When V substituting for Mo in Mo2Cr3Fe (space group R-3m) (1 in 8) is calculated with DFT (r2SCAN), the cell length a is 4.685 Å, the cell parameter along the c axis is 11.85 Å, the average bond length at the dopant site (16 nearest neighbors) is 2.797 Å and the change in average atomic volume is -0.547 %.

In the lab, KLi6IrO6 (R-3m) shows a = 8.196, c = 7.1 Å (stuffed α-Li6UO6 type). We ran DFT (r2SCAN) on KLi6IrO6 (space group R-3m) and found that its cell length a is 8.152 Å and its cell parameter along the c axis is 7.107 Å.

We ran DFT (r2SCAN) on Al3GaIn4N8 (space group Pm, no. 6) and found that its cell length a is 7.876 Å, its lattice parameter b is 3.309 Å and its cell parameter along the c axis is 7.966 Å.

When Ag3AuLa4 (space group P4/mmm, no. 123) is calculated with DFT (r2SCAN), the cell length a is 3.806 Å, the cell parameter along the c axis is 15.19 Å, the mass density is 8.126 g/cm³, the ⟨dNN⟩ is 3.273 Å and the mean separation ⟨d⟩ between gold and its 8 closest neighbors is 3.253 Å.

We ran DFT (r2SCAN) on a mercury atom occupying an aluminum lattice site (Hg_Al) (3-fold site) in Al3Ir (space group P63/mmc, no. 194) (dopant: Hg, 4.17%) and found that its cell length a is 4.306 Å, its cell parameter along the c axis is 7.738 Å, its average bond length at the dopant site (3 nearest neighbors) is 2.648 Å and its change in average atomic volume is 1.605 %.

We ran DFT (PBEsol) on RhCo3Ag2 (space group P1) and found that its cell length a is 2.664 Å, its lattice parameter b is 5.113 Å, its cell parameter along the c axis is 6.223 Å, its mass density is 10.41 g/cm³, its ⟨dNN⟩ is 2.469 Å and its mean separation ⟨d⟩ between cobalt and its 12 closest neighbors is 2.611 Å.

In the lab, CsS2Tm (R-3m) shows a = 4.022, c = 23.941 Å. When CsS2Tm (space group R-3m, no. 166) is calculated with DFT (PBEsol), the cell length a is 4.024 Å, the cell parameter along the c axis is 23.60 Å, the mass density is 5.509 g/cm³, the ⟨dNN⟩ is 2.897 Å and the minimum nearest-neighbour distance is 2.720 Å.

When Ga2GeSe (space group I-42d, no. 122) is calculated with hybrid DFT (HSE06), the cell length a is 5.749 Å, the cell parameter along the c axis is 11.63 Å, the mass density is 5.030 g/cm³, the ⟨dNN⟩ is 2.466 Å and the minimum nearest-neighbour distance is 2.432 Å.

When MoSi3Ti4 (space group Cmmm, no. 65) is calculated with DFT (r2SCAN), the cell length a is 5.639 Å, the lattice parameter b is 11.63 Å and the cell parameter along the c axis is 3.593 Å.

When a ruthenium atom occupying a cadmium lattice site (Ru_Cd) in cinnabar cadmium telluride (space group P3121, no. 152) (on 1 of 12 sublattice sites) is calculated with DFT (PBEsol), the cell length a is 4.487 Å, the cell parameter along the c axis is 10.19 Å, the average bond length at the dopant site (4 nearest neighbors) is 2.610 Å and the change in average atomic volume is -2.156 %.

When S substituting for Se in La5GaSe4 (space group I4/m) (1 in 12) is calculated with DFT (r2SCAN), the cell length a is 9.733 Å, the cell parameter along the c axis is 6.125 Å, the average bond length at the dopant site (6 nearest neighbors) is 3.020 Å and the change in average atomic volume is -0.690 %.

We ran DFT (PBEsol) on a magnesium atom occupying a zinc lattice site (Mg_Zn) in Ni9TaZn2 (space group P4/mmm, no. 123) (on 1 of 8 sublattice sites) and found that its cell length a is 3.576 Å, its cell parameter along the c axis is 10.59 Å, its average bond length at the dopant site (12 nearest neighbors) is 2.545 Å and its change in average atomic volume is 0.523 %.